{"formula": "GeO6SnZn2", "sg": "R3, no. 146", "case": "(0001) plane strained biaxially by +1.5%", "xc": "HSE06@PBE", "theoretical VBM–CBM gap [eV]": 3.45}
{"formula": "Ge2NiPd2Ru", "sg": "P-4m2, no. 115", "case": "under biaxial strain of +1% in the (001) plane, other dimensions fixed", "xc": "AM05", "theoretical VBM–CBM gap [eV]": 0.00}
{"formula": "monoclinic HfO2", "sg": "P21/c, no. 14", "xc": "vdW-DF-C09", "theoretical VBM–CBM gap [eV]": 3.99, "experimental value": "band gap = 6.0 eV (monoclinic, approximate)"}
{"formula": "Al2Ga3N6Sc", "sg": "Cm, no. 8", "case": "+0.75% [100] uniaxial strain", "xc": "optB88-vdW", "theoretical VBM–CBM gap [eV]": 2.73}
{"formula": "NbO6Sr2Ti", "sg": "P4/mmm, no. 123", "case": "(001) plane strained biaxially by +1.5%", "xc": "r²SCAN", "theoretical VBM–CBM gap [eV]": 0.00}
{"formula": "Mg3O5Zn2", "sg": "R-3m, no. 166", "xc": "DFT-LDA", "theoretical VBM–CBM gap [eV]": 2.95}
{"formula": "Se2Ta3", "sg": "Aem2, no. 39", "case": "keeping the Ta3S2 lattice", "xc": "GGA-PBE", "theoretical VBM–CBM gap [eV]": 0.00}
{"formula": "La2O9Ti3Y", "sg": "P-3m1, no. 164", "case": "at 2 GPa", "xc": "GGA-PBE", "theoretical VBM–CBM gap [eV]": 0.00}
{"formula": "Mg2O3Zn", "sg": "P-3m1, no. 164", "case": "+1% [0001] uniaxial strain", "xc": "GGA-PBE", "theoretical VBM–CBM gap [eV]": 2.82}
{"formula": "zircon-type LuPO4", "sg": "I41/amd", "xc": "PBE0@PBE", "theoretical VBM–CBM gap [eV]": 8.79, "experimental value": "band gap = 8.27 eV (approximate value)"}
{"formula": "spinel Ga2O4Zn", "sg": "Fd-3m, no. 227", "case": "+2.4% [111] uniaxial strain", "xc": "GGA-PBEsol", "theoretical VBM–CBM gap [eV]": 2.32}
{"formula": "MgO2Zn", "sg": "Cm, no. 8", "xc": "WC", "theoretical VBM–CBM gap [eV]": 2.01, "experimental value": "MgO2Zn (alloy, P63mc): band gap = 4.5 eV (film)"}
{"formula": "Al4Ni", "sg": "C2/m, no. 12", "case": "at 15 GPa", "xc": "MS2", "theoretical VBM–CBM gap [eV]": 0.00}
{"formula": "AlGa2InP4", "sg": "Cm, no. 8", "xc": "HSE06@PBE", "theoretical VBM–CBM gap [eV]": 2.07}
{"formula": "cubic F2Sr", "sg": "Fm-3m, no. 225", "case": "under biaxial strain of -2.25% in the (001) plane, other dimensions fixed", "xc": "PBE0", "theoretical VBM–CBM gap [eV]": 10.04}
{"formula": "orthorhombic GeMgN2", "case": "-1.5% [001] uniaxial strain", "xc": "HSE06@PBE", "theoretical VBM–CBM gap [eV]": 4.06, "experimental value": "GeMgN2 (Pna21): band gap = 4.28 eV (film, optical transmittance)"}
{"formula": "AlFeLa2O6", "sg": "P4/mmm, no. 123", "case": "at 20 GPa", "xc": "GGA-PBE", "theoretical VBM–CBM gap [eV]": 0.00}
{"formula": "CaO8Sb2Sr2Zn2", "sg": "I4/mmm, no. 139", "xc": "HSE", "theoretical VBM–CBM gap [eV]": 0.00}
{"formula": "InN7Sc5Y", "sg": "Cm, no. 8", "case": "(001) plane strained biaxially by +1%", "xc": "GGA-PBEsol", "theoretical VBM–CBM gap [eV]": 0.35}
{"formula": "BrNaO3", "sg": "P213, no. 198", "xc": "revPBE", "theoretical VBM–CBM gap [eV]": 4.53, "experimental value": "optical gap = 4.85 eV (single crystal, fundamental absorption, indirect transitions, optical absorption)"}
{"formula": "HfSSe", "sg": "P21/m, no. 11", "case": "uniaxial ε_[001] = +1.6%, ε_⊥ = 0", "xc": "HSE", "theoretical VBM–CBM gap [eV]": 1.33}
{"formula": "MgPd", "sg": "P4/mmm, no. 123", "xc": "WC", "theoretical VBM–CBM gap [eV]": 0.00}
{"formula": "GeSe", "case": "sheet", "xc": "r²SCAN", "theoretical VBM–CBM gap [eV]": 2.60}
{"formula": "cubic O3SrZr", "sg": "Pm-3m, no. 221", "xc": "GW (G0W0@PBE)", "theoretical VBM–CBM gap [eV]": 4.97}
{"formula": "ZrO2", "sg": "P42/nmc", "xc": "PW91", "theoretical VBM–CBM gap [eV]": 3.91, "experimental value": "band gap = 5.8 eV (tetragonal)"}
{"formula": "Al2CaO6Pb", "sg": "P4/mmm, no. 123", "case": "at 1.5 GPa", "xc": "LAK", "theoretical VBM–CBM gap [eV]": 0.00}
{"formula": "Ge3O8Si", "sg": "C2/m, no. 12", "xc": "GW (G0W0@PBE)", "theoretical VBM–CBM gap [eV]": 4.71}
{"formula": "C4CrSiTi6", "sg": "P-6m2, no. 187", "xc": "GGA-PBEsol", "theoretical VBM–CBM gap [eV]": 0.00}
{"formula": "Cl6K2Ta", "sg": "Fm-3m, no. 225", "case": "at 2 GPa", "xc": "RPBE", "theoretical VBM–CBM gap [eV]": 0.00}
{"formula": "tetragonal TlS", "sg": "I4/mcm", "xc": "GGA-PBEsol", "remark": "doubtful: so small a gap may close between the k-points", "theoretical VBM–CBM gap [eV]": 0.04, "experimental value": "band gap = 0.9 eV"}
{"formula": "B4LiNa7O10", "sg": "P1, no. 1", "case": "(001) plane strained biaxially by -2%", "xc": "GGA-PBE", "theoretical VBM–CBM gap [eV]": 3.73}
{"formula": "CdMgSe3Zn", "sg": "P3m1, no. 156", "xc": "WC", "theoretical VBM–CBM gap [eV]": 1.14}